Calculations on Mg$_{2}$Si$_{2}$P$_{3}$As (C2, no. 5) with MS1 yield a formation energy of -0.47 eV per atom. With AM05, we obtain for ordered Sc$_{0.5}$In$_{0.5}$N (P3m1, no. 156) (uniaxially strained by -3% along [1$\bar{1}$00]) an energy relative to the unstrained cell of 5.797 meV/atom and a uniaxial stress, positive in tension of -3.992 GPa. With OFR2, we obtain for ordered Mg$_{0.75}$Cd$_{0.25}$Te (P$\bar{4}$3m, no. 215) (uniaxially strained by -1.5% along [111]) a calculated band gap of 2.11 eV. Experimentally, Mg0.75Cd0.25Te (alloy, F-43m) has a band gap of 2.8 eV (film). With DFT-HSE06, we obtain for BaEu$_{4}$La (P4/mmm, no. 123) (remark: without LO-TO splitting) a highest zone-center phonon of 75 cm⁻¹.